DFT-r2SCAN predicts that HeMg12 (P-31m) has a ρ of 1.72 g/cm3, a cohesive energy E_c of 1.41 eV atom⁻¹ and a DOS at E_F of 0.374 per eV per atom.
DFT-r2SCAN predicts that tetragonal InAu3Sc4Ba (001) (#129) has a WF of 1.7 eV.
r2SCAN+rVV10 gives cubic copper thiophosphate (Cu3PS4) (#215) an average volume per atom of 17 Å3/atom. As measured, Cu3PS4 (Pmn21) has a volume of 17.52 Å³/atom (diffraction).
DFT-PBE gives trigonal GaCo2Ge2 (#164) an average volume per atom of 14 Å3/atom.
VASP (LAK) predicts that In4P3As on GaInAs2 (ε = +0%) with cation-first stacking (remark: positive if it keeps its carrier in the second material) has a ΔE_v of 0.320 eV and a conduction band offset (CBO) of 0.314 eV.
DFT-r2SCAN predicts that orthorhombic Sc4SrSi4 (#59) has an average volume per atom of 22 Å3/atom.
r2SCAN+rVV10 gives cubic Cd3PCl3 (#221) an E_f of -0.9 eV atom⁻¹.
DFT-r2SCAN gives CdTaF7 (Imma) a stabilisation energy of the self-trapped hole relative to the delocalised hole of 1.45 eV and a depth of the in-gap state of the self-trapped hole of 3.76 eV.
VASP (PBEsol) predicts that SiGe alloy (Ge fraction: 16%, dopant: Al, doping level: 10^19.97/cm³, growth temperature: 900 °C) has a log₁₀ of the hole density in cm⁻³ of 19.97, a common logarithm of the compensating charge per cubic centimetre of 15.69, a log10 concentration at the solubility limit (at./cm³) of 19.41 and a chemical-potential supersaturation of 0.160 eV.
r2SCAN+rVV10 predicts that hexagonal hafnium disulphide (HfS2) (#194) has an average volume per atom of 22 Å3/atom.
DFT-r2SCAN gives hexagonal AlTi2N (11-20) (#194) a γ_surf of 2.4 J m⁻².
VASP (mBJ) predicts that 10 µm of 3C-SiC, doped to 1e16 cm⁻³ (remark: an upper limit) has a log10 tunneling leakage at breakdown of -20 A/cm².
DFT-PBE predicts that orthorhombic IrRh3 (#51) has a magnetic moment per atom of 0.0 μB/atom.
DFT-r2SCAN gives hexagonal CuCoLa (#187) a magnetic moment per atom of 0.3 μB/atom.
a learned potential, on slabs that it relaxed and DFT didn't gives Y2O2(CN2) (P-3m1) a Wulff-averaged surface energy from slabs optimized by a machine learning interatomic potential without DFT relaxation of 0.91 J m⁻², a Wulff area fraction of the main facet family from slabs relaxed with a machine-learning potential but not with DFT of 85 %, a flatness of the Wulff polyhedron based on surface slabs relaxed only with a machine-learned force field of 1, an elongation of the Wulff construction from slabs optimized with a machine learning interatomic potential but not with DFT of 1.22 and a sphericity of the equilibrium crystal shape from slabs relaxed with a machine-learning potential rather than DFT of 0.84.
DFT-r2SCAN gives hexagonal Au2Ba (10-11) (#191) a WF of 2.8 eV.
HSE06+D3 predicts that β-GaSe (P63/mmc) has an average volume per atom of 24 Å3/atom. Measurements on it find a volume of 24.13 Å³/atom (diffraction).
HSE (33% exact exchange) with charged-cell correction predicts that a crystal of GeO2 with aluminum doping of 10^15.1 per cm³, thermally annealed at 1100 °C following 1100 °C growth at anion share 0.9 under hydrogen at 10^0 bar (remark: hydrogen from H2 or its compound with the anion, whichever gives it the lower chemical potential) has an acceptor transition level relative to the VBM of 0.692 eV.
DFT-r2SCAN gives M'-yttrium tantalate (#13) a ρ of 7.52 g/cm3, an energy above the convex hull of competing phases of -65 meV atom⁻¹ and a cohesive energy E_c of 7.44 eV atom⁻¹. Experiment gives YTaO4 (M' monoclinic, P2/c) a density of 7.55 g/cm³ (lightly doped phosphor).
r2SCAN+rVV10 gives the (02-21) surface of Ba2SbH (R-3m) (remark: perhaps lowered by a distortion) a γ_surf of 0.4 J m⁻².
r2SCAN+rVV10 gives orthorhombic lutetium(III) telluride (Lu2Te3) (#36) an average volume per atom of 33 Å3/atom.
HSE06+D3 predicts that defect chalcopyrite CdGa2Se4 (I-4) has an E_f of -0.7 eV atom⁻¹.
r2SCAN+rVV10 predicts that rhombohedral lithium hexafluoroaurate (LiAuF6) (#148) has a magnetic moment per atom of 0.0 μB/atom.
r2SCAN+rVV10 predicts that orthorhombic Cd2Ir4B3 (001) (#44) has a γ_surf of 1.0 J m⁻².